Simulation summary

When H2SeO3 (P1) (at 2 GPa) is calculated with r2SCAN+D3(BJ), the conduction-band effective mass is 1.04 m₀.
When CdSnMoO6 (P312) is calculated with PBE0@PBE, the calculated direct band gap is 4.584 eV.
When Ta4RuS8 (P-3m1) (+3% biaxial strain in the (0001) plane, other dimensions held) is calculated with PBE+D3(BJ), the DOS within ~0.4 eV of E_F is 0.477 states/eV per atom, the strain energy is 26.45 meV atom⁻¹ and the mean in-plane stress σ_∥ (positive = tensile) is 7.946 GPa.
When intermetallic TaMo (No. 65) (biaxial ε_∥ = +0.75%, (100) plane) is calculated with DFT-PBE, the lowest zone-centre optic mode frequency (negative when imaginary) is 164.7 cm⁻¹.
We ran PBE+D3(BJ) on InSbI6 (R3) and found that its harmonic mean of the directional hole effective masses is 1.173 m₀.
When CsInClBr (P4mm) is calculated with HSE06@PBE, the calculated direct band gap is 3.678 eV.
We ran optB88-vdW on MoWS4 (P-6m2) (-2% biaxial strain in the (0001) plane) and found that its strain energy is 13.33 meV atom⁻¹ and its mean in-plane stress σ_∥ (positive = tensile) is -5.967 GPa.
When Be12Ni (I4/mmm) is calculated with PW91 (remark: doubtful: the average over energy may be far from the value at the Fermi level itself, and can even change the other way), the DOS within ~0.4 eV of E_F is 0.168 states/eV per atom.
When LiICl2 (No. 166) (pressure: 1.5 GPa) is calculated with PBE+D4, the atomic volume is 28 Å³/atom.
We ran MACE-MPA-0 (machine-learned potential) on TiCo2Ni (P4/mmm) (+1.6% biaxial strain in the (100) plane, other dimensions held) and found that its strain energy is 8.682 meV atom⁻¹ and its mean in-plane stress σ_∥ (positive = tensile) is 7.055 GPa.
When CdZn4S4Se (No. 160) (-2.4% axial strain in the [11-20] direction) is calculated with Stillinger-Weber (force field), the strain energy is 3.308 meV atom⁻¹ and the uniaxial tensile stress (negative in compression) is -1.963 GPa.
We ran DFT-PBE on intermetallic AgCu4Al5 (No. 12) and found that its DOS within ~0.2 eV of E_F is 0.216 states/eV per atom.
Measurements on Si (Fd-3m) find a volume of 20.02 Å³/atom (298 K, diffraction). We ran GFN1-xTB (tight binding) on R8 silicon (No. 148) and found that its atomic volume is 20 Å³/atom.
When GeC7 (No. 215) is calculated with PET-OMat-S (machine-learned potential), the compression modulus is 310 GPa.
We ran PBE+U on Sr2VOF6 (No. 9) and found that its lattice parameter a is 11.14 Å, its b-axis lattice constant is 8.872 Å, its length of lattice vector c is 6.943 Å and its conventional unit-cell parameter β is 125.1 deg.
We ran WC on the calcium strontium sulfide Ca3SrS (No. 221) (remark: doubtful) and found that its DOS within ~0.2 eV of E_F is 0.642 states/eV per atom.
We ran DFT-r2SCAN on ordered Ta0.2Nb0.8P (No. 12) (remark: doubtful: it includes the strain energy of another functional's geometry) and found that its formation energy from the elements is -0.7 eV atom⁻¹.
Measurements on unstrained NaBr (Fm-3m) find a volume of 26.64 Å³/atom (diffraction). When rock-salt NaBr (Fm-3m) (-1.2% biaxial strain in the (001) plane) is calculated with r2SCAN+rVV10, the atomic volume is 25 Å³/atom.
When the titanium iridium bromide TiIrBr6 (No. 5) is calculated with DFT-HSE06, the maximum local spin moment is 0.897 μ_B.
As measured, LuBi2O4Cl (P4/mmm) has a volume of 16.18 Å³/atom (diffraction). When LuBi2O4Cl (No. 123) is calculated with PBEsol+D3, the atomic volume is 16 Å³/atom.
When ordered CdSe0.5Te0.5 (No. 156) is calculated with PET-MAD-S 1.6 (machine-learned potential), the formation energy from the elements is -0.7 eV atom⁻¹.
We ran SevenNet-l3i5 (machine-learned potential) on rock-salt zinc(II) oxide (+2% biaxial strain in (111), no Poisson relaxation) and found that its strain energy is 9.758 meV atom⁻¹ and its mean in-plane stress σ_∥ (positive = tensile) is 7.439 GPa.
We ran rev-vdW-DF2 on HfTiSe2Te2 (P3m1) (-0.5% biaxial strain in the (0001) plane) and found that its strain energy is 0.426 meV atom⁻¹ and its mean in-plane stress σ_∥ (positive = tensile) is -0.509 GPa.
When Ba2CdGeO5 (Pmm2) (at 3 GPa) is calculated with DFT-r2SCAN, the DOS within ~0.2 eV of E_F is 0.149 states/eV per atom.
We ran SevenNet-0 (machine-learned potential) on the titanium molybdenum cobalt silicide TiMoCo2Si2 (No. 26) and found that its formation energy from the elements is -0.7 eV atom⁻¹.
In the lab, TiN (Fm-3m) shows a shear modulus of 210 GPa (polycrystal, 298 K), a Young's modulus of 440 GPa, a C11 of 631 GPa (cubic) and a C12 of 165 GPa (cubic). We ran DFT-PBE on rock-salt titanium mononitride and found that its DOS within ~0.2 eV of E_F is 0.426 states/eV per atom, its mean Fermi velocity ⟨v_F⟩ is 6.999 10⁵ m/s, its Voigt–Reuss–Hill shear modulus is 185.8 GPa, its aggregate Young's modulus Y (VRH) is 455.3 GPa, its elastic constant C11 is 572.6 GPa and its elastic constant C12 is 127.3 GPa.
As measured, unstrained Re (P63/mmc) has a band gap of 0 eV (a metal, no gap). When hexagonal close-packed rhenium (+3% biaxial strain in (11-20), no Poisson relaxation) is calculated with DFT (LDA), the calculated electronic band gap is 0.0 eV.
We ran DFT-r2SCAN on a two-dimensional (2D) nanosheet of ordered Hf0.5Zr0.5S2 (+3.6% uniaxial strain along the shortest lattice vector) and found that its valence band maximum below the vacuum level is 6.8 eV.
We ran DFT-PBE on Pt2NCl (No. 77) (biaxial ε_∥ = +1.5%, (001) plane) and found that its mean nearest-neighbor separation is 2.016 Å, its shortest center-to-vertex distance in the Cl coordination polyhedron is 2.329 Å and its longest Cl–neighbour distance in the first coordination sphere is 2.485 Å.
When the sodium tungsten nitride Na3WN3 (No. 9) is calculated with PBE0@PBE, the calculated direct band gap is 3.507 eV.
In the lab, unstrained ZrS3 (ZrSe3 type, P21/m) shows a smallest direct gap of 2.57 eV (single crystal, E perpendicular to b, optical absorption). When zirconium trisulfide (ZrS3) (No. 11) (biaxial ε_∥ = +2%, (001) plane) is calculated with HSE06@PBE, the calculated direct band gap is 2.269 eV.
When the zinc gallium aluminum oxide ZnGaAlO4 (No. 74) (biaxial ε_∥ = +2.4%, (001) plane) is calculated with PBE+D3(BJ), the conduction-band effective mass is 0.28 m₀.